Calculations on MgMoO3 in Pnma, #62 with r²SCAN+U yield a volume of 11 A^3/atom.
With r²SCAN, we obtain for SrAg3F6 in Cmmm, #65 a total magnetic moment per atom of 0.0 μB per atom.
With r²SCAN+U, we obtain for Li2CrO4 in R-3 a bulk modulus B of 50 GPa.
With r²SCAN, we obtain for Mn2FeB2 in P4/mbm, #127 a modulus of rigidity of 164 GPa and an elastic modulus of 394 GPa.
Calculations on GdNiSi2 in Cmcm, #63 with r²SCAN yield a bulk modulus B of 128 GPa.
With r²SCAN+U+rVV10, we obtain for delafossite CuGaO2 a volume of 11 A^3/atom. Experiment gives it a volume of 11.32 Å³/atom (diffraction).
With r²SCAN+U, we obtain for FeAlO3 in R-3, #148 an E_f of -2.5 eV per atom.
Calculations on a (112)-oriented BaNiZn2 surface in Cmcm, #63 (without spin polarization) with r²SCAN yield a specific surface energy of 0.7 J/m^2.